First-principles data

compound, space group, case, functional, remark, result, lab value
CsAgS3, C2/c, "(110) surface, 10.3 Å film", SCAN+rVV10, doubtful: it includes the strain energy of another functional's geometry, γ_surf 0.3 J/m², -
Ba2Mg2AlGa, Imma, -, DFT-r2SCAN, -, average nearest-neighbor distance around Al (CN = 4) 2.923 Å, -
Rh3Ni4(1 0 1) surface, I4/mmm, 7.8 Å thick layer, DFT-r2SCAN, -, computed band gap 0.0 eV, -
FeSi-type PtAl, -, "Al-site Ru, sublattice concentration 1/16", DFT-HSE06, doubtful: it includes the strain energy of another functional's geometry, substitutional energy 4.0 eV, -
L12 NbIr3, -, "Ir-site Ti, sublattice concentration 1/24", EV93, -, density of states within about 0.4 eV of the Fermi energy 0.473 states/eV per atom, -
ZrWN2, P-6m2, "neutral W on the Zr site, simulation box of 32 atoms", DFT-r2SCAN, -, average outward displacement of the defect's nearest neighbors -0.090 Å; greatest distance moved by any host atom 0.321 Å, -
Cu11In9, P2/m, "In-site Pb (site 1 of 5), sublattice concentration 1/18", DFT-r2SCAN, -, density of states within about 0.4 eV of the Fermi energy 0.244 states/eV per atom, -
La6PSb5, C2/m, -, PET-OMat-S (machine-learned potential), -, enthalpy of formation -1.3 eV atom⁻¹, -
Ti4AgZn, -, "(110) film, about 8 Å thick, with Au for the outermost Ag", DFT-r2SCAN, -, density of states within about 0.2 eV of the Fermi energy 0.736 states/eV per atom; DOS spin polarization near EF 27.54 %; maximum site-projected spin moment 1.159 μ_B, -
B8P2As2Bi3Sb, Pm, -, DFT-r2SCAN, -, computed band gap 0.3 eV, -
VTi3C3N, R3m, -, PET-OMAD-S (machine-learned potential), -, elastic constant C44 198.2 GPa; ν (Hill average) 0.227; longitudinal sound speed in the polycrystalline material 9.556 km s⁻¹; transverse acoustic velocity vT in polycrystalline form 5.683 km s⁻¹; Debye temperature derived from elastic moduli 887.3 K, -
magnesium boron nitride, P4/mmm, "B-site Pb, sublattice concentration 1/8", SOGGA, -, substitutional energy 6.5 eV, -
Sr2Cu3O5, Cmmm, -, rev-vdW-DF2, -, density of states within about 0.4 eV of the Fermi energy 0.276 states/eV per atom, -
A15 V3Al, -, -, HSE12s, -, density of states within about 0.4 eV of the Fermi energy 1.146 states/eV per atom, -
In4GaAlN6, P3, "neutral N interstitial, 36-atom cell", DFT-r2SCAN, -, greatest distance moved by any host atom 0.594 Å, -
VMo3, Fm-3m, -, DFT-r2SCAN, -, atomic volume 15 Å3/atom, -
Pb4SnSTe4, C2/m, "neutral Sn interstitial, 30-atom simulation cell, with respect to the elemental phases", PET-OMat-S (machine-learned potential), -, formation enthalpy 1.7 eV, -
KCuS(0 0 1) surface, Pnma, 6.2 Å thick layer, r²SCAN+D3(BJ)-ATM, -, γ_surf 0.3 J/m², -
UCrO4, P21/c, -, MACE-MPA-0 (machine-learned potential), -, atomic volume 13 Å3/atom, UCrO4 (Pbcn): volume = 12.09 Å³/atom (diffraction)
Cu2InGaO4, P-3m1, -, DFT-HSE06, -, computed widest band gap in the vicinity of the Fermi level 1.863 eV; computed energy of the lowest unoccupied state relative to the highest occupied state 1.863 eV, -
CuSeO4, Pnma, "N substituting for O (1-fold site), 1 in 32", DFT-r2SCAN, -, density of states within about 0.4 eV of the Fermi energy 0.109 states/eV per atom; DOS spin polarization near EF -90.97 %; total spin moment per cell 9 μ_B; maximum site-projected spin moment 0.836 μ_B, -
Cu3InP2O8, C2/m, -, MACE-MPA-0 (machine-learned potential), -, highest Gamma-point phonon wavenumber of the calculated cell 1068 cm^-1, -
ScZr2Au6, C2/m, "(010) surface, 23.0 Å film", HISS, -, computed band gap 0.0 eV, -
Cu5Ge(1 0 0) surface, C2/m, 11.4 Å thick layer, HSE12s, -, density of states within about 0.2 eV of the Fermi energy 0.214 states/eV per atom, -
YbDS, -, "(110)-cut slab, ~11 Å thick, outermost O replaced by Se", DFT-HSE06, 4f levels left out, EA 2.7 eV, -
Y3Co2Zn(1 1 0) surface, P4/mmm, 7.1 Å thick layer, DFT-PBEsol, -, E_vac − EF 3.5 eV, -
Ge4Sn2STe5, Cm, -, DFT-PBEsol, -, unit-cell parameter c 20.98 Å; volumetric mass density 6.235 g cm⁻³; average nearest-neighbour interatomic distance 2.839 Å; average nearest-neighbor distance around S (CN = 6) 2.848 Å, -
MgWPt2, P4/mmm, "Mg-site Cd, sublattice concentration 1/8", DFT-HSE06, -, density of states within about 0.4 eV of the Fermi energy 0.396 states/eV per atom, -
Sc6PtSn2, P31m, "Sn-site Sb, sublattice concentration 1/12", DFT-HSE06, -, substitutional energy -0.6 eV, -
CdCoOS, -, "(100)-cut slab, slab thickness of about 11 Å, surface indexed in the ordered cell", DFT-PBEsol, -, lattice parameter along the a axis 3.728 Å; b 8.380 Å; average nearest-neighbour interatomic distance 2.186 Å; distance between the outermost atomic planes 9.540 Å, -
Ag2In2SiSe6, Cc, "In-site Ti (site 1 of 2), sublattice concentration 1/8", DFT-r2SCAN, -, lattice parameter along the a axis 12.72 Å; b 7.507 Å; unit-cell parameter c 12.80 Å; average distance from the dopant site to its 4 nearest neighbors 2.532 Å; change in cell volume per atom -0.875 %, -
YPt2Si, Pnma, "Al substituting for Si, 1 in 8", DFT-r2SCAN, -, substitutional energy -0.1 eV, -